Calculated properties

Crystal & Space group & System & Functional & Remark & Result & experiment \\
\hline
ZnFe2O4 & Imma & temperature: 300, grain: 50, mass of: Zn, mass: 24.0 & Boltzmann equation in r2SCAN+U, with Zn's mass set to 24 & - & mean fractional linewidth ⟨Γ/ω⟩ at T = 300 K from the phonon BTE (r2SCAN+U, one element assigned a different mass) 2.01 %; fraction of κ$_{L}$ due to wave-like tunneling at 300 K from the r2SCAN+U Boltzmann transport equation with one element's atomic mass altered 3.82 %; 4ph share of the total scattering rate of heat-carrying phonons at 300 K (r2SCAN+U phonon BTE, mass substitution on one element) 5.4 %; κ-weighted median phonon MFP at 300 K with mass substitution on one element (Boltzmann transport, r2SCAN with Hubbard U) 104.1 nm & - \\
KTbGeS4 & P21 & - & r2SCAN & - & V/N 26 Å³ per atom & volume 25.19 Å³/atom (298 K, diffraction) \\
scandium tin telluride Sc$_{2}$SnTe$_{4}$ & No. 12 & wavelength: 193 & HSE06 & - & real part of the complex refractive index at 193 nm from HSE06 bands 1.27; optical birefringence at a wavelength of 193 nm based on the HSE06 electronic structure 0.246 & - \\
ordered In$_{0.75}$Al$_{1.25}$O$_{3}$ & No. 230 & - & r2SCAN with independent particles and HSE06's gap, where absorption reaches 1 per μm & by direct transitions alone, 0.61 eV above the indirect gap & threshold energy hν for an absorption coefficient of 1 per micron 4.87 eV & - \\